First-principles data

Q: What does revTPSS give for DyAs (space group Fm-3m)?
A: The lattice parameter a is 5.764 angstrom.
Measurements on it find a = 5.794 Å (NaCl type).

Task: estimate the r2SCAN+D4 result for CdEuGeS₄ (space group Ama2, #40).
Answer: lattice parameter a 10.164 angstrom, lattice parameter b 10.090 angstrom and c-axis lattice parameter 6.454 angstrom

Q: What does PBE+D3 give for Ba₃Sr₂Ti₅O₁₅ (barium strontium titanium oxide) (space group C2/m, #12)?
A: The lattice parameter a is 16.790 angstrom, the lattice parameter b is 5.602 angstrom, the c-axis lattice parameter is 6.861 angstrom and the interaxial angle β is 105.80 °.

Q: What does PBE0 give for ilmenite magnesium titanate?
A: The lattice parameter a is 5.043 angstrom and the c-axis lattice parameter is 13.870 angstrom.
Experimentally, it has a = 5.086 Å (geikielite).

Task: estimate the r2SCAN result for FeSi-type AlPt.
Answer: lattice parameter a 4.884 angstrom
Experimentally, AlPt (P213) has a = 4.864 Å (FeSi type (B20)).

Task: estimate the r2SCAN+rVV10 result for Cr3C2 (space group Pnma).
Answer: lattice parameter a 5.525 angstrom, lattice parameter b 2.790 angstrom and c-axis lattice parameter 11.467 angstrom
Measurements on it find a = 5.54, b = 2.833, c = 11.494 Å (diffraction, on the paper's own axes).

Task: estimate the PBE result for theta-Al₁₃Fe₄ (space group C2/m, #12).
Answer: lattice parameter a 15.431 angstrom, lattice parameter b 8.030 angstrom, c-axis lattice parameter 12.429 angstrom and interaxial angle β 107.69 °
Measurements on it find a = 15.495, b = 8.084, c = 12.491 Å (monoclinic, powder XRD, on the paper's own axes).

Task: estimate the LDA result for lead chromate (space group P2₁/c, #14).
Answer: lattice parameter a 6.659 angstrom, lattice parameter b 7.284 angstrom, c-axis lattice parameter 8.539 angstrom and interaxial angle β 127.24 °
Experiment gives PbCrO4 (P21/c) b = 7.406 Å (4.5 K, time-of-flight neutron powder diffraction, on the paper's own axes).

Q: What does r2SCAN+rVV10 give for KIO4 (space group I41/a)?
A: The lattice parameter a is 5.682 angstrom and the c-axis lattice parameter is 12.311 angstrom.
In the lab, it shows a = 5.75, c = 12.63 Å (tetragonal).

Q: What does HSEsol give for K2Sn2S5 (space group C2/c)?
A: The lattice parameter a is 11.020 angstrom, the lattice parameter b is 7.787 angstrom, the c-axis lattice parameter is 11.503 angstrom and the interaxial angle β is 108.19 °.

Q: What does r2SCAN0 give for rhenium(VII) oxide (space group P2₁2₁2₁, #19)?
A: The lattice parameter a is 5.441 angstrom, the lattice parameter b is 12.556 angstrom and the c-axis lattice parameter is 15.394 angstrom.
When it is measured, a = 5.448, b = 12.508, c = 15.196 Å (diffraction, on the paper's own axes).

Task: estimate the HSEsol result for B2 GaRu.
Answer: lattice parameter a 2.970 angstrom
In experiments on it, a = 3.01 Å (CsCl type).

Q: What does vdW-DF2 give for alpha-molybdenum trioxide (space group Pnma, #62)?
A: The lattice parameter a is 14.784 angstrom, the lattice parameter b is 3.736 angstrom and the c-axis lattice parameter is 4.004 angstrom.
In experiments on MoO3 (Pnma), a = 3.958, b = 13.864, c = 3.698 Å (orthorhombic layered alpha, powder XRD, on the paper's own axes).

Q: What does HSE06 give for half-Heusler CoHfSb (space group F4̄3m, #216)?
A: The lattice parameter a is 6.008 angstrom.
In experiments on it, a = 6.038 Å.

Task: estimate the vdW-DF3-opt2 result for Pb7Bi4Se13 (space group C2/m).
Answer: lattice parameter a 14.146 angstrom, lattice parameter b 4.242 angstrom, c-axis lattice parameter 23.646 angstrom and interaxial angle β 96.80 °
Experiment gives Pb7Bi4Se13 (C2/m) a = 13.991, b = 4.262, c = 23.432 Å (300 K, on the paper's own axes).

Task: estimate the SCAN result for orthorhombic palladium disulfide.
Answer: lattice parameter a 5.461 angstrom, lattice parameter b 5.549 angstrom and c-axis lattice parameter 7.892 angstrom
Experimentally, PdS2 (Pbca) has a = 5.46, b = 5.541, c = 7.531 Å (powder, on the paper's own axes).

Q: What does revPBE+D3 give for beta-NbPt₃?
A: The lattice parameter a is 4.849 angstrom, the lattice parameter b is 5.515 angstrom, the c-axis lattice parameter is 9.243 angstrom and the interaxial angle β is 100.69 °.
As measured, NbPt3 (P21/m) has b = 5.537 Å (on the paper's own axes).

Q: What does PBE0 give for monoclinic KClO3 (space group P21/m)?
A: The lattice parameter a is 4.690 angstrom, the lattice parameter b is 5.669 angstrom, the c-axis lattice parameter is 7.252 angstrom and the interaxial angle β is 109.75 °.
In experiments on it, a = 4.657, b = 5.591, c = 7.099 Å (single crystal, single-crystal X-ray diffraction, on the paper's own axes).

Task: estimate the optB88-vdW result for lanthanum oxybromide (space group P4/nmm, #129).
Answer: lattice parameter a 4.154 angstrom and c-axis lattice parameter 7.471 angstrom
In the lab, it shows a = 4.14, c = 7.36 Å (PbFCl type).

Q: What does BLYP give for potassium metaborate (space group R3̄c, #167)?
A: The lattice parameter a is 12.943 angstrom and the c-axis lattice parameter is 7.701 angstrom.
Measurements on it find a = 12.77, c = 7.35 Å.

Task: estimate the MS2 result for CsCl-type thallium iodide.
Answer: lattice parameter a 4.195 angstrom
Experiment gives it a = 4.2 Å (cP2).

Task: estimate the vdW-DF-cx result for zinc-blende cadmium sulfide.
Answer: lattice parameter a 5.843 angstrom
Experimentally, it has a = 5.82 Å (zincblende, 300 K).

Q: What does AM05 give for Cs₂P₂Se₆Sn (space group P2₁/c, #14)?
A: The lattice parameter a is 10.362 angstrom, the lattice parameter b is 13.327 angstrom, the c-axis lattice parameter is 11.162 angstrom and the interaxial angle β is 94.85 °.

Q: What does r2SCAN give for rock-salt lanthanum monoselenide (space group Fm3̄m, #225)?
A: The lattice parameter a is 6.106 angstrom.
Experimentally, it has a = 6.06 Å (rock-salt).